Q: What does DFT (PBEsol) give for SrZn2Au2Al2 (#166)?
A: The formation energy is -0.36 eV atom⁻¹.

Q: What does DFT (r2SCAN) give for Bi2S3 (bismuth sulphide) (#159) ((0001)-plane biaxial strain: +1.6%, cell clamped out of plane)?
A: The average electron effective mass is 0.27 m0.
In the lab, Bi2S3 (Pnma) shows an electron mass of 0.76 m_e (polycrystal, 3.4e+19 carriers per cm³, 295 K).

Q: What does hybrid DFT (HSE06) give for RbK2Ag3C6 (#12)?
A: The average electron effective mass is 0.61 m0.

Q: What does MS1 give for Bi2STeH2 (#164)?
A: The cell volume per atom is 19.0 A^3/atom.

Task: estimate the PET-OMat-S (machine-learned potential) result for Cs2NaTiCl6 (Fm-3m) (at 3 GPa).
Answer: cell volume per atom 26.3 A^3/atom

Task: estimate the DFT (r2SCAN) result for Fe2IrZn (#65) (spin spiral, turn angle 120°) (remark: doubtful: it relaxed to a cell whose proportions differ from the given one's by over 8%).
Answer: net magnetic moment μ 0.00 μB per atom

Q: What does WC give for Cs4ZnCdSb2H2 (Pm)?
A: The theoretical energy gap is 1.28 eV.

Task: estimate the PET-MAD-S 1.6 (machine-learned potential) result for Y3AlO6 (#36) (at p = 9 GPa).
Answer: cell volume per atom 12.4 A^3/atom

Task: estimate the N12 result for La2GaTe (#123).
Answer: formation energy -0.95 eV atom⁻¹

Q: What does DFT (LDA) give for a 2D sheet of ordered SnSe0.75Te0.25 (constrained to the Ge4Se3Te lattice) (remark: doubtful: the gap is so narrow that the bands may be inverted)?
A: The reciprocal of the direction-averaged inverse hole effective mass is 0.095 m0.

Q: What does PBEsol+D3(BJ) give for Mg2Zn3S5 (I-4m2)?
A: The average electron effective mass is 0.20 m0.

Q: What does DFT (r2SCAN) give for Ru2Al3 (#139) (under biaxial strain of -1% in the (001) plane)?
A: The strain along the (001) plane normal is 0.801 %.